{"compound": "IrSn2", "space_group": "Fm-3m, no. 225", "method": "WC", "N(E) within ~0.2 eV of EF [states/eV per atom]": 0.439}
{"compound": "Zr2Ni", "space_group": "I4/mcm, no. 140", "method": "PBEsol", "N(E) within ~0.2 eV of EF [states/eV per atom]": 1.018, "orientationally averaged unscreened plasma frequency [eV]": 3.426, "ab-plane unscreened plasma frequency [eV]": 3.564, "free-carrier plasma energy in the c direction [eV]": 3.131, "directionally averaged resistivity–mean free path product [10⁻¹⁶ Ω m²]": 11.84, "basal-plane ρλ [10⁻¹⁶ Ω m²]": 11.24}
{"compound": "BaZn", "space_group": "Pm-3m", "method": "rSCAN", "N(E) within ~0.2 eV of EF [states/eV per atom]": 0.752, "average Fermi velocity [10⁵ m/s]": 6.292}
{"compound": "NiCuAl", "space_group": "P3m1, no. 156", "method": "RPBE", "N(E) within ~0.2 eV of EF [states/eV per atom]": 0.546, "average Fermi velocity [10⁵ m/s]": 4.816, "orientationally averaged unscreened plasma frequency [eV]": 5.912, "ab-plane unscreened plasma frequency [eV]": 5.368, "free-carrier plasma energy in the c direction [eV]": 6.872, "directionally averaged resistivity–mean free path product [10⁻¹⁶ Ω m²]": 8.623}
{"compound": "Nb2C", "space_group": "P-3m1, no. 164", "system": "at 12 GPa", "method": "LDA", "N(E) within ~0.2 eV of EF [states/eV per atom]": 0.520, "average Fermi velocity [10⁵ m/s]": 3.258}
{"compound": "bcc Na", "system": "at 4 GPa", "method": "revTPSS", "N(E) within ~0.2 eV of EF [states/eV per atom]": 0.394, "average Fermi velocity [10⁵ m/s]": 11.28}
{"compound": "TiVC2", "space_group": "P4/mmm, no. 123", "method": "r²SCAN", "N(E) within ~0.2 eV of EF [states/eV per atom]": 0.408, "average Fermi velocity [10⁵ m/s]": 4.595}
{"compound": "RuCu2Al", "space_group": "F-43m, no. 216", "method": "LDA", "remark": "doubtful", "N(E) within ~0.2 eV of EF [states/eV per atom]": 0.362}
{"compound": "LiPtAl2", "space_group": "Fm-3m, no. 225", "method": "r²SCAN", "N(E) within ~0.2 eV of EF [states/eV per atom]": 0.227, "average Fermi velocity [10⁵ m/s]": 10.51}
{"compound": "fluorite-type NiSi2", "system": "-2.25% uniaxial strain along [001]", "method": "PBE", "N(E) within ~0.2 eV of EF [states/eV per atom]": 0.298, "average Fermi velocity [10⁵ m/s]": 6.786, "orientationally averaged unscreened plasma frequency [eV]": 5.629, "ab-plane unscreened plasma frequency [eV]": 5.698, "free-carrier plasma energy in the c direction [eV]": 5.487, "directionally averaged resistivity–mean free path product [10⁻¹⁶ Ω m²]": 12.67, "measured": "unstrained NiSi2 (Fm-3m): plasma energy 4.6 eV (Drude fit to optical constants); unstrained NiSi2 (Fm-3m): plasma energy 4.6 eV"}
{"compound": "beta-SrSi2", "space_group": "I4_1/amd, no. 141", "method": "PBEsol", "N(E) within ~0.2 eV of EF [states/eV per atom]": 0.274, "orientationally averaged unscreened plasma frequency [eV]": 3.579, "ab-plane unscreened plasma frequency [eV]": 3.895, "free-carrier plasma energy in the c direction [eV]": 2.842, "directionally averaged resistivity–mean free path product [10⁻¹⁶ Ω m²]": 24.96, "basal-plane ρλ [10⁻¹⁶ Ω m²]": 21.73}
{"compound": "YTe", "space_group": "P-6m2, no. 187", "method": "PBEsol", "N(E) within ~0.2 eV of EF [states/eV per atom]": 1.319, "average Fermi velocity [10⁵ m/s]": 2.731, "polycrystalline shear modulus in the Voigt-Reuss-Hill approximation [GPa]": 38.44, "Young's modulus E in the Hill approximation [GPa]": 96.63, "C11 [GPa]": 92.25, "C12 [GPa]": 44.68}